compound  space group  case  experiment  method  computed band gap [eV]
hafnium oxide  Pca21, orthorhombic  -1.5% biaxial strain in the (001) plane  unstrained HfO2 (phase not stated): band gap = 5.8 eV (approximate)  HSE06 hybrid DFT  6.0
RbCuTiN2  P-4m2, tetragonal  -1.6% biaxial strain in the (110) plane  -  DFT (PBE)  1.0
tin disulfide  -  2D sheet, +3% biaxial strain in its plane  -  PBEsol+D3(BJ)  1.5
rocksalt sodium iodide  -  -1.5% uniaxial strain along [111]  unstrained NaI (rock salt, Fm-3m): band gap = 5.9 eV (mostly low-temperature values)  HSEsol  4.6
SnGeS4  I-4, tetragonal  +0.8% uniaxial strain along [100]  -  PBE0@PBE  3.8
GaAl2BN4  Ama2, orthorhombic  -  -  PBE0@PBE  4.8
h-scandium nitride  -  -  ScN (Fm-3m): band gap = 0.9 eV  HSE06 hybrid DFT  1.4
LuRe2SiC  Cmcm, orthorhombic  on the lattice of LaRe2SiC  -  DFT (PBEsol)  0.0
TiCrC2  R-3m, rhombohedral  +1.6% biaxial strain in the (11-20) plane  -  DFT (PBEsol)  0.0
Ga2PAs  R3m, rhombohedral  on the lattice of In2PAs  unstrained GaP0.5As0.5 (alloy, F-43m): band gap = 2.05 eV  DFT-LDA  0.0
B2 ScRu  Pm-3m, cubic  +1.5% uniaxial strain along [110]  -  AM05+SOC  0.0
Hf3TiAl2C2  P3m1, trigonal  +0.75% biaxial strain in the (10-10) plane  -  vdW-DF-C09  0.0
B20 ruthenium monosilicide  -  -  band gap = 0.31 eV (activated resistivity)  r2SCAN+rVV10  0.3
MnMgCl2Br2  C2/m, monoclinic  -  -  rVV10  1.4
Al2PAs  P3m1  -2% uniaxial strain along [0001]  -  HSE06@PBE  2.3
In4SbP3  P-43m, cubic  +0.8% biaxial strain in the (001) plane  -  DFT-LDA  0.0